hybrid DFT (HSE06) gives BaCaOSe (space group P63mc) a volume of 27.6 Å³ per atom.
TASK gives YHBrI (space group R3m) a computed VBM–CBM gap of 4.16 eV.
DFT (PBEsol) predicts that Mg3Hf2TiIr3Ga3 (space group Imm2) has an aggregate shear-wave velocity VS of 2.236 km s⁻¹ and a Debye temperature from elastic wave velocities of 299.2 K.
r2SCAN-L predicts that Lu2AgSn (space group Fm-3m) (on the lattice of Y2AgSn) has a computed VBM–CBM gap of 0.00 eV.
DFT (r2SCAN) predicts that In2Te5 (space group I4/m) (-3% biaxial strain in the (001) plane) (remark: without LO-TO splitting) has a highest-frequency Γ mode without LO–TO splitting of 193 1/cm.
DFT (LDA) gives TiMnPt2 (space group I4/mmm) a magnetization M of 0.83 Bohr magnetons per atom.
GFN1-xTB (tight binding) predicts that SnGe5 (space group Imm2) (+4.5% biaxial strain in the (010) plane) has a strain energy per atom of 37.83 meV per atom and a mean in-plane normal stress in the tension-positive convention of 4.908 GPa.
SevenNet-l3i5 (machine-learned potential) gives In4PAsSb2 (space group P-4m2) an elastic modulus C44 of 21.24 GPa, a Poisson's ratio (Voigt–Reuss–Hill average) of 0.316, an estimated Vickers hardness (empirical correlation) of 2.734 GPa, a polycrystalline longitudinal elastic wave velocity vl of 3.594 km s⁻¹, an aggregate shear-wave velocity VS of 1.863 km s⁻¹ and a Debye temperature from elastic wave velocities of 195.2 K.
DFT (LDA) gives NaInSe2 (space group P-3m1) (-2% biaxial strain in the (0001) plane) a strain energy per atom of 7.466 meV per atom and a mean in-plane normal stress in the tension-positive convention of -2.536 GPa.
hybrid DFT (HSE06) predicts that VPbO2 (space group R-3m) has a computed VBM–CBM gap of 0.00 eV.
MS-PBEl gives TiNbWN3 (space group Cm) an electronic density of states near the Fermi level (within about 0.2 eV) of 0.084 states/eV per atom.
r2SCAN+rVV10 predicts that zircon-type LuPO4 has a heat of formation of -3.32 eV atom⁻¹. When it is measured, the formation enthalpy is -1956 kJ/mol (powder, 298.15 K, oxide-melt solution calorimetry).